Sc5RhIn4 [P4/mmm] / PET-OMat-S (machine-learned potential) / G_Hill 35.80 GPa / VRH-averaged elastic modulus E 92.35 GPa / C11 110.0 GPa / C12 49.31 GPa / C13 63.15 GPa / C33 88.06 GPa
Rb3TeF [Pm-3m] / hybrid DFT (HSE06) / G_Hill 12.06 GPa / VRH-averaged elastic modulus E 29.89 GPa / C11 38.29 GPa / C12 9.49 GPa / C44 10.71 GPa / ν (Hill average) 0.239
Cs2 Ge1 Pb1 Sn1 Te4 [No. 8] / SevenNet-l3i5 (machine-learned potential) / G_Hill 5.63 GPa / VRH-averaged elastic modulus E 15.15 GPa / maximum zone-centre phonon frequency ω_max of the modelled cell 150.3 cm^-1 / formation energy referenced to the C2/m phases of Cs2PbSn2Te4 and Cs2PbGe2Te4 0.367 meV atom⁻¹ / ν (Hill average) 0.345 / v_L (polycrystal) 2.105 km/s
Pd1 V2 [No. 129] / PET-OMat-S (machine-learned potential) / G_Hill 44.54 GPa / VRH-averaged elastic modulus E 123.1 GPa / C11 225.1 GPa / C12 151.7 GPa / C13 148.7 GPa / C33 211.9 GPa
MgHfN2 [R-3m] / DFT (r2SCAN) / G_Hill 147.4 GPa / VRH-averaged elastic modulus E 355.9 GPa / C11 483.8 GPa / C12 103.7 GPa / C13 68.28 GPa / C33 391.1 GPa
Mo10 Ta2 Ti1 W3 [No. 47] / MACE-MPA-0 (machine-learned potential) / G_Hill 113.5 GPa / VRH-averaged elastic modulus E 302.5 GPa / maximum zone-centre phonon frequency ω_max of the modelled cell 271.7 cm^-1 / formation energy referenced to the P42/mmc phases of TaW2Mo5 and TaTi2Mo5 -26.15 meV atom⁻¹ / ν (Hill average) 0.333 / v_L (polycrystal) 6.052 km/s
Al2 As1 Ga4 P5 [No. 1] / PET-OMAD-S (machine-learned potential) / G_Hill 42.81 GPa / VRH-averaged elastic modulus E 108.3 GPa / maximum zone-centre phonon frequency ω_max of the modelled cell 431.9 cm^-1 / formation energy referenced to the C2 phases of Ga6P5As and Al6P5As 4.842 meV atom⁻¹ / ν (Hill average) 0.265 / Vickers hardness (empirical model) 6.465 GPa
Bi4 Se1 Y5 [No. 87] / SevenNet-l3i5 (machine-learned potential) / G_Hill 23.08 GPa / VRH-averaged elastic modulus E 59.98 GPa / C11 107.4 GPa / C12 28.45 GPa / C13 12.92 GPa / C33 125.5 GPa
C1 Hf2 N2 Nb2 [No. 44] / PET-OMat-S (machine-learned potential) / G_Hill 128.3 GPa / VRH-averaged elastic modulus E 324.1 GPa / ν (Hill average) 0.263 / v_L (polycrystal) 6.130 km/s / transverse sound velocity v_t of the polycrystalline aggregate 3.475 km/s / Debye temperature from elastic constants 489.1 K
Nb2Mo3Si10 [Fmmm] / PET-OMat-S (machine-learned potential) / G_Hill 137.3 GPa / VRH-averaged elastic modulus E 330.5 GPa / ν (Hill average) 0.204 / v_L (polycrystal) 7.882 km/s / transverse sound velocity v_t of the polycrystalline aggregate 4.808 km/s / Debye temperature from elastic constants 654.9 K
Ga3 In1 Mg12 Zn2 [No. 174] / SevenNet-0 (machine-learned potential) / G_Hill 9.60 GPa / VRH-averaged elastic modulus E 26.71 GPa / maximum zone-centre phonon frequency ω_max of the modelled cell 222.3 cm^-1 / formation energy referenced to the P-62m phases of Mg6ZnGa2 and Mg6ZnIn2 0.531 meV atom⁻¹ / ν (Hill average) 0.391 / v_L (polycrystal) 4.013 km/s
As2 Cd1 Cs2 Sr1 [No. 115] / DFT (r2SCAN) / G_Hill 11.39 GPa / VRH-averaged elastic modulus E 29.16 GPa / C11 42.49 GPa / C12 16.18 GPa / C13 13.30 GPa / C33 31.23 GPa
Ag1 As1 Ga2 Se2 [No. 119] / MACE-MPA-0 (machine-learned potential) / G_Hill 17.67 GPa / VRH-averaged elastic modulus E 47.55 GPa / C11 81.86 GPa / C12 23.62 GPa / C13 44.14 GPa / C33 77.78 GPa
HfZrMo4O16 [C2/m] / PET-MAD-S 1.6+D3(BJ) (machine-learned potential) / G_Hill 27.81 GPa / VRH-averaged elastic modulus E 64.22 GPa / maximum zone-centre phonon frequency ω_max of the modelled cell 979.4 cm^-1 / formation energy referenced to the C2/m phases of ZrMo2O8 and HfMo2O8 -0.009 meV atom⁻¹ / ν (Hill average) 0.155 / v_L (polycrystal) 3.805 km/s
Sc3FeRu2Si3 [Amm2] / PET-OMat-S (machine-learned potential) / G_Hill 78.19 GPa / VRH-averaged elastic modulus E 198.3 GPa / maximum zone-centre phonon frequency ω_max of the modelled cell 417.2 cm^-1 / ν (Hill average) 0.268 / v_L (polycrystal) 6.547 km/s / transverse sound velocity v_t of the polycrystalline aggregate 3.685 km/s
Br1 Mg1 Sb1 Se2 [No. 12] / DFT (PBEsol) / G_Hill 20.01 GPa / VRH-averaged elastic modulus E 49.61 GPa / ν (Hill average) 0.240 / v_L (polycrystal) 3.415 km/s / transverse sound velocity v_t of the polycrystalline aggregate 1.998 km/s
Mn2Co3PtNi2 [Cmmm] / PET-OMat-S (machine-learned potential) / G_Hill 75.12 GPa / VRH-averaged elastic modulus E 194.3 GPa / maximum zone-centre phonon frequency ω_max of the modelled cell 267.0 cm^-1 / ν (Hill average) 0.293 / v_L (polycrystal) 4.954 km/s / transverse sound velocity v_t of the polycrystalline aggregate 2.680 km/s
N1 U1 [No. 225] / MACE-MPA-0 (machine-learned potential) / G_Hill 71.52 GPa / VRH-averaged elastic modulus E 192.1 GPa / C11 339.1 GPa / C12 135.6 GPa / C44 56.31 GPa / ν (Hill average) 0.343; vs lab value: shear modulus 109 GPa (polycrystal, ultrasonic pulse-echo), Young's modulus 265 GPa, Poisson's ratio 0.24 (cubic)
La4Pd2Sn5 [C2/m] / PET-OMAD-S (machine-learned potential) / G_Hill 30.65 GPa / VRH-averaged elastic modulus E 79.59 GPa / ν (Hill average) 0.298 / v_L (polycrystal) 3.699 km/s / transverse sound velocity v_t of the polycrystalline aggregate 1.983 km/s / Debye temperature from elastic constants 221.5 K
Pd8 Sb1 Te2 [No. 12] / PET-OMat-S (machine-learned potential) / G_Hill 22.65 GPa / VRH-averaged elastic modulus E 63.89 GPa / ν (Hill average) 0.410 / v_L (polycrystal) 3.747 km/s / transverse sound velocity v_t of the polycrystalline aggregate 1.461 km/s / Debye temperature from elastic constants 190.0 K
Ca2 Cl3 Cs2 F1 H2 [No. 69] / hybrid DFT (HSE06) / G_Hill 17.16 GPa / VRH-averaged elastic modulus E 42.67 GPa / ν (Hill average) 0.243 / v_L (polycrystal) 4.073 km/s / transverse sound velocity v_t of the polycrystalline aggregate 2.373 km/s / Debye temperature from elastic constants 265.3 K
Au1 S3 Th1 Tl1 [No. 63] / PET-OMat-S (machine-learned potential) / G_Hill 11.38 GPa / VRH-averaged elastic modulus E 29.64 GPa / maximum zone-centre phonon frequency ω_max of the modelled cell 325.4 cm^-1 / ν (Hill average) 0.302 / v_L (polycrystal) 2.338 km/s / transverse sound velocity v_t of the polycrystalline aggregate 1.245 km/s
B5 Ga1 N6 [No. 189] / rev-vdW-DF2 / G_Hill 77.98 GPa / VRH-averaged elastic modulus E 194.7 GPa / maximum zone-centre phonon frequency ω_max of the modelled cell 1444 cm^-1 / ν (Hill average) 0.248
Cd4 Hg1 S4 Te1 [No. 44] / PET-OMat-S (machine-learned potential) / G_Hill 15.50 GPa / VRH-averaged elastic modulus E 41.97 GPa / ν (Hill average) 0.354 / v_L (polycrystal) 3.585 km/s / transverse sound velocity v_t of the polycrystalline aggregate 1.704 km/s / Debye temperature from elastic constants 187.5 K
Al1 Zn7 [No. 139] / PET-MAD-S 1.6 (machine-learned potential) / G_Hill 13.24 GPa / VRH-averaged elastic modulus E 37.44 GPa / C11 131.6 GPa / C12 42.24 GPa / C13 42.75 GPa / C33 132.2 GPa
Co8 Fe1 Lu1 Y2 [No. 160] / SevenNet-0 (machine-learned potential) / G_Hill 32.03 GPa / VRH-averaged elastic modulus E 87.08 GPa / maximum zone-centre phonon frequency ω_max of the modelled cell 272.3 cm^-1 / formation energy referenced to the R-3m phases of LuY2Fe9 and LuY2Co9 -13.19 meV atom⁻¹ / ν (Hill average) 0.359 / v_L (polycrystal) 4.155 km/s
Ir4 Mo5 Ni1 [No. 123] / SevenNet-0 (machine-learned potential) / G_Hill 51.57 GPa / VRH-averaged elastic modulus E 146.0 GPa / C11 397.4 GPa / C12 182.9 GPa / C13 277.1 GPa / C33 341.0 GPa
Au2 Cu4 Pt3 [No. 12] / PET-OMat-S (machine-learned potential) / G_Hill 47.59 GPa / VRH-averaged elastic modulus E 130.7 GPa / ν (Hill average) 0.373 / v_L (polycrystal) 3.875 km/s / transverse sound velocity v_t of the polycrystalline aggregate 1.743 km/s / Debye temperature from elastic constants 239.8 K
Co2AgCu [R-3m] / PET-OMat-S (machine-learned potential) / G_Hill 53.85 GPa / VRH-averaged elastic modulus E 143.6 GPa / C11 253.2 GPa / C12 125.9 GPa / C13 76.76 GPa / C33 234.1 GPa
Cu1 Fe1 Pd2 [No. 123] / EAM (force field) (remark: doubtful: it relaxed to a cell whose proportions differ from the given one's by over 8%) / G_Hill 47.36 GPa / VRH-averaged elastic modulus E 129.7 GPa / C11 245.7 GPa / C12 105.3 GPa / C13 150.6 GPa / C33 181.7 GPa
Al6PAs3Sb2 [Pm] / PET-MAD-S 1.6 (machine-learned potential) / G_Hill 36.02 GPa / VRH-averaged elastic modulus E 90.56 GPa / ν (Hill average) 0.257 / Vickers hardness (empirical model) 5.440 GPa
MgTiOs2 [Cmmm] / PET-MAD-S 1.6 (machine-learned potential) / G_Hill 71.17 GPa / VRH-averaged elastic modulus E 185.9 GPa / ν (Hill average) 0.306 / v_L (polycrystal) 4.491 km/s / transverse sound velocity v_t of the polycrystalline aggregate 2.375 km/s / Debye temperature from elastic constants 321.3 K